Calculated properties

With PBE, we obtain for NdOCl (Cmme) (-1% uniaxial strain along [100]) a theoretical band gap of 0.54 eV. In the lab, NdOCl (P4/nmm) shows a band gap of 4.57 eV (nanostructure).
With PET-OMAD-S (machine-learned potential), we obtain for In5AlN6 (R3) (-3.6% biaxial strain in the (0001) plane) a volume of 13.9 Å³ per atom.
With HSE06@PBE, we obtain for CsRbO (F-43m) (-1.5% biaxial strain in the (001) plane, other dimensions held) a theoretical smallest direct gap of 3.693 eV.
Calculations on NbZr2O6 (Immm) (-0.8% biaxial strain in the (001) plane) with PET-MAD-S 1.6 (machine-learned potential) yield an energy relative to the unstrained cell of 2.052 meV/atom and a mean in-plane stress, positive in tension of -3.929 GPa.
Calculations on CdMnTe2 (Cmmm) (+2% biaxial strain in the (100) plane) with r2SCAN yield a largest spin moment on one atom of 4.389 μB.
Calculations on MoVS4 (P-6m2) (-2.4% biaxial strain in the (0001) plane) with r2SCAN yield a density of states within about 0.2 eV of the Fermi level of 0.124 states/eV per atom, a spin polarisation near the Fermi level of -40.72 % and a largest spin moment on one atom of 0.813 μB.
With PBE, we obtain for Ti6AlSiC4 (P-6m2) a lattice constant a of 3.076 Å, a lattice constant c of 18.18 Å, a density of 4.350 g/cm³, a mean distance to the nearest neighbour of 2.221 Å, a shortest distance from Si to its first shell of neighbours of 2.710 Å and a longest distance from Si to its first shell of neighbours of 2.710 Å. When Ti3Si0.5Al0.5C2 (alloy, P63/mmc) is measured, the density is 4.35 g/cm³ (polycrystal, 298 K).
Calculations on BeCo2O3 (Imm2) (-3% biaxial strain in the (001) plane) with PBE yield a magnetic moment of 0.00 μB per atom.
With PBE, we obtain for ordered Ga0.5Al0.5Sb (P3m1) (remark: without LO-TO splitting) a highest zone-center phonon of 306 cm⁻¹.
Calculations on an isolated sheet of NiO (+2.4% uniaxial strain in its plane, at right angles to a shortest lattice vector) with PBEsol yield a work function of 5.01 eV.
Calculations on InBAlN3 (Cm) with PET-OMAD-S (machine-learned potential) yield a lowest optical phonon at the zone centre (negative if imaginary) of -220.7 cm⁻¹.
Calculations on Au4NF (P-43m) (at 5 GPa) with B3LYP yield a theoretical band gap of 1.19 eV.